Computed values

[DFT (r2SCAN)] intermetallic VCo3Ni2 in C2/m (remark: doubtful): net spin moment = 0.69 μ_B/atom
[r2SCAN+rVV10] Fe13Ge3 (iron germanide) in Pm-3m, Pd dopant on a Ge site, 1-in-6 replacement (remark: doubtful: it includes the strain energy of another functional's geometry): substitution energy E_sub = 0.29 eV
[SevenNet-0 (machine-learned potential)] Na2GeO3 in Cm, neutral Na vacancy, pure-element reservoirs, 36-atom supercell: energy of formation = 3.73 eV
[hybrid DFT (HSE06)] V3B2 in P4/mbm, Pb substituting for V (6-fold site), 1 in 18: mean density of states in a window of roughly ±0.4 eV centred on E_F = 0.266 states/eV per atom
[LAK] monoclinic InVO4 in C2/m, Ir dopant on a vanadium site (site 1 of 2), 1-in-4 replacement: total magnetization of the cell = 2 μB, largest atomic spin magnetic moment = 1.151 μB
[DFT (PBEsol)] monoclinic AlNbO4 in C2/m, Au dopant on a Nb site, 1-in-6 replacement (remark: doubtful: two programs disagree under PBEsol): substitution energy E_sub = 12.06 eV
[hybrid DFT (HSE06)] PtNi2Cu3 in P-6m2, (11-20) surface, 6.4 Å film (remark: doubtful: it includes the strain energy of another functional's geometry): surface formation energy = 1.11 J m-2
[BEEF-vdW] Ge4SSe3 in Pc, Cl dopant on a Se site (site 2 of 3), 1-in-12 replacement (remark: doubtful: it includes the strain energy of another functional's geometry): substitution energy E_sub = 0.30 eV
[optB86b-vdW] α-PbO2-type GeO2 in Pbcn: computed maximum gap around the Fermi energy = 2.190 eV, computed ε(lowest unoccupied) − ε(highest occupied) = 2.190 eV; vs observed: GeO2 (rutile, P42/mnm): band gap = 4.68 eV (10 K, optical absorption)
[hybrid DFT (HSE06)] La2Cu3Ga6 in P31m, neutral Cu-on-Ga antisite (3-fold site), 33-atom cell: mean density of states in a window of roughly ±0.4 eV centred on E_F = 0.426 states/eV per atom
[SevenNet-0 (machine-learned potential)] intermetallic Sr2CaAu2 in P4/mbm, Ta dopant on a Ca site, 1-in-6 replacement: substitution energy E_sub = 2.74 eV
[vdW-DF-cx] Ca2PdH4 in I4/mmm, (100) surface, 8.8 Å film (remark: doubtful: it includes the strain energy of another functional's geometry): surface formation energy = 1.19 J m-2
[HISS] ZnGeO3 ilmenite: computed maximum gap around the Fermi energy = 5.829 eV, computed ε(lowest unoccupied) − ε(highest occupied) = 5.829 eV
[BEEF-vdW] MnRh in Pm-3m, neutral Rh vacancy, 32-atom cell, Mn-rich (remark: doubtful: it includes the strain energy of another functional's geometry): energy of formation = 1.40 eV
[DFT-LDA] Cs2LiIrBr6 in P-3m1 (remark: without LO-TO splitting): top zone-centre optical mode = 328 cm-1
[DFT-LDA] B6As5Sb in Pm, neutral As vacancy (site 1 of 5), supercell size: 48 atoms: total magnetization of the cell = 0.999 μB, largest atomic spin magnetic moment = 0.436 μB
[DFT (r2SCAN)] Ni4Al in Imma, (001) surface, 11.9 Å film: net spin moment = 0.32 μ_B/atom
[DFT-LDA] TaRuO4 (tantalum ruthenium oxide) in I41md, (110)-oriented surface, 9.6 Å thick film: net spin moment = 0.10 μ_B/atom
[DFT (r2SCAN)] Sc6S5 in C2/m: ΔH_f = -1.96 eV atom⁻¹
[r2SCAN+rVV10] intermetallic TiRhZn in P-3m1: V/N = 14.3 A^3/atom
[DFT (r2SCAN)] Sr3CaO4 (strontium calcium oxide) in Pm-3m, S dopant on an O site (next to 6 Sr), 1-in-16 replacement: substitution energy E_sub = 2.96 eV
[DFT (r2SCAN)] intermetallic Mg2YAu in F-43m, neutral antisite Mg on the Y sublattice, pure-element reservoirs, 32-atom supercell: energy of formation = 1.21 eV
[hybrid DFT (HSE06)] SrCa2O3 (strontium calcium oxide) in P-3m1, (10-10)-oriented surface, 12.0 Å thick film: surface formation energy = 1.93 J m-2
[DFT (r2SCAN)] Cd4SnS4Se in R3m, (11-20)-oriented surface, 7.8 Å thick film: electron affinity (EA) = 4.24 eV